Computed values

At the r2SCAN+U level, MgFeSiO4 [Pnma, #62] shows a rms displacement along one axis at 298 K (Mg) of 0.074 Å, a rms displacement along one axis at 298 K (Fe) of 0.075 Å, a rms displacement along one axis at 298 K (Si) of 0.062 Å and a rms displacement along one axis at 298 K (O) of 0.077 Å.

According to r²SCAN, Li3Ga(BO3)2 [P-1] has a mean phonon frequency (Li) of 428 cm-1, a mean phonon frequency (Ga) of 248 cm-1, a mean phonon frequency (B) of 896 cm-1 and a mean phonon frequency (O) of 508 cm-1.

According to r2SCAN+SOC, hole carriers in CuRhSnS4 [Imma, #74] (remark: The undoped crystal's own electrons and holes change the coefficient by 10 μV/K or more up to 10¹⁸ per cm³ at 600 K and up to 10¹⁹ at 900 K, and the second set's often at heavier doping and lower temperature too. Those values, of which some even have their sign reversed, hang on the gap, and on giving electrons and holes the same relaxation time. r2SCAN usually makes a gap too narrow. HSE06 gives these bands a gap of 1.55 eV) has a Seebeck coefficient at 900 K (doping 1e+18 per cm³) of -224 μV/K, a Seebeck coefficient at 900 K (doping 1e+19 per cm³) of 447 μV/K, a Seebeck coefficient at 900 K (doping 1e+20 per cm³) of 378 μV/K and a Seebeck coefficient at 900 K (doping 1e+21 per cm³) of 199 μV/K.

According to r2SCAN and HSE06, gadolinium oxide (Gd2O3) [R-3c, #167] has a strongest infrared line of 262 cm-1, a strongest infrared line's intensity of 2162 km/mol, a total infrared intensity of 4506 km/mol and a highest polar longitudinal frequency of 595 cm-1.

At the r2SCAN+U level, lanthanum chromium borate (LaCr3(BO3)4) [R32, #155] (temp. 600 K) shows a frequency below which heat is carried (50%) of 88 cm-1 and a frequency below which heat is carried (90%) of 269 cm-1.

At the r2SCAN and r2SCAN+rVV10 level, cadmium telluromolybdate (CdMoTeO6) [P-42_1m, #113] shows an electronic permittivity of 4.52, an ionic permittivity of 18.5, a refractive index of 2.13, a birefringence of 0.224, a reflectance below the gap of 0.130 and an electronic polarisability of 16.0 Å³ per formula unit. Measurements on it find a size of the birefringence of 0.2868 (at 514 nm, optically negative, ordinary less extraordinary index).

According to r2SCAN+SOC, hole carriers in SrYAuSe3 [P2_1/m, #11] (remark: The undoped crystal's own electrons and holes change the coefficient by 10 μV/K or more up to 10¹⁹ per cm³ at 600 K and up to 10¹⁹ at 900 K, and the second set's often at heavier doping and lower temperature too. Those values, of which some even have their sign reversed, hang on the gap, and on giving electrons and holes the same relaxation time. r2SCAN usually makes a gap too narrow. HSE06 gives these bands a gap of 0.91 eV) has a Seebeck coefficient at 900 K (doping 1e+18 per cm³) of -94 μV/K, a Seebeck coefficient at 900 K (doping 1e+19 per cm³) of 86 μV/K, a Seebeck coefficient at 900 K (doping 1e+20 per cm³) of 230 μV/K and a Seebeck coefficient at 900 K (doping 1e+21 per cm³) of 55 μV/K.

At the r²SCAN level, Y3WO6(BO3) [P63] shows a highest phonon frequency of 1382 cm-1, a highest longitudinal phonon frequency at gamma of 1382 cm-1, a mean phonon frequency of 418 cm-1, a Debye temperature of the mean phonon frequency of 802 K, a widest phonon gap of 323 cm-1 and a zero point energy of 77.7 meV/atom.

At the HSE06+SOC level, electrons in the conduction band of tetragonal cesium azide shows a Seebeck coefficient at 600 K (doping 1e+18 per cm³) of -699 μV/K, a Seebeck coefficient at 600 K (doping 1e+19 per cm³) of -501 μV/K, a Seebeck coefficient at 600 K (doping 1e+20 per cm³) of -306 μV/K and a Seebeck coefficient at 600 K (doping 1e+21 per cm³) of -128 μV/K.

At the r²SCAN level, BaBi2B4O10 [P2_1/c, #14] shows a strongest infrared line of 883 cm-1, a strongest infrared line's intensity of 1289 km/mol, a total infrared intensity of 16520 km/mol and a highest polar longitudinal frequency of 1392 cm-1.

According to r²SCAN, titanium monosilicide (TiSi) [Cmcm, #63] has a phonon energy below which half of the resistivity at 77 K lies of 24 meV.

At the r2SCAN+rVV10 and r2SCAN level, GeSi2As3 [C2/m, #12] shows an electron Frohlich coupling of 0.071, an electron polaron binding of 2.4 meV, an electron polaron mass of 0.36 m_e, a hole Frohlich coupling of 0.105, a hole polaron binding of 3.5 meV and a hole polaron mass of 0.60 m_e.